Compound	Space group	Case	Functional	Remark	Result	experiment
orthorhombic TiPt4Al intermetallic	No. 65	-	optB86b-vdW	-	density of electronic states g(E) within roughly 0.2 eV on either side of the Fermi level 0.440 states/eV per atom	-
triclinic AlGaMgSeS2Te	No. 1	-	HSE	-	volume 25.6 Å³/atom	-
trigonal ScAgSe2 (scandium silver selenide)	No. 156	-	r²SCAN	-	reciprocal of the direction-averaged inverse hole effective mass 0.359 m₀	-
MgHfCuZn	Imm2	-	r²SCAN	-	density of electronic states g(E) within roughly 0.4 eV on either side of the Fermi level 0.344 states/eV per atom	-
hexagonal TaNi3 intermetallic	No. 194	-	PBEsol+DMFT	-	calculated energy gap 0.00 eV	-
Ga4Sb3P	P-43m	-3% uniaxial strain along [111]	HISS	-	calculated Eg (direct) 1.063 eV; strain energy per atom 9.543 meV atom⁻¹; uniaxial tensile stress (negative in compression) -3.917 GPa	-
monoclinic CaZrHf2O7 (calcium zirconium hafnium oxide)	No. 5	under biaxial strain of +1% in the (001) plane	PET-MAD-S 1.6 (machine-learned potential)	-	strain energy per atom 1.829 meV atom⁻¹; average of the two in-plane principal stresses (tension taken as positive) 1.855 GPa	-
La6MoO12	R-3	-	r²SCAN	-	volume 16.0 Å³/atom	-
monoclinic Cd4Hg2TeSSe4	No. 8	-	HSE	-	volume 29.5 Å³/atom	-
tetragonal Mo2NiSi2 (molybdenum nickel silicide)	No. 127	-	r²SCAN	-	volume 13.2 Å³/atom	-
orthorhombic B3As2Sb	No. 44	+1.5% [010] uniaxial strain	TM	-	volume 15.0 Å³/atom	-
hexagonal MgAg3B (magnesium silver boride)	No. 194	-	PET-OMAD-S (machine-learned potential)	-	polycrystalline shear modulus in the Voigt-Reuss-Hill approximation 40.04 GPa; Young's modulus E in the Hill approximation 106.8 GPa; second-order elastic constant C11 152.7 GPa; second-order elastic constant C12 82.66 GPa; second-order elastic constant C13 84.11 GPa; second-order elastic constant C33 151.6 GPa	-
brownmillerite In2Sr2O5	-	under biaxial strain of +2.4% in the (100) plane	r²SCAN	-	εs 13.8	-
Ca2CdP2	P3m1	-	HSE	-	calculated Eg (direct) 1.425 eV	Ca2CdP2 (Cmc21): optical gap 1.98 eV (at an unstated temperature, by optical measurements)
Ir2ZnGe	Fm-3m	-	HSEsol	-	calculated energy gap 0.00 eV	-
MnAgZnIn	P4mm	-2.25% uniaxial strain along [110]	r²SCAN	doubtful	c-axis lattice parameter 7.221 Å; distance from silver to the closest atom in its first coordination shell 2.719 Å; first-shell Ag bond distance (max.) 3.198 Å	-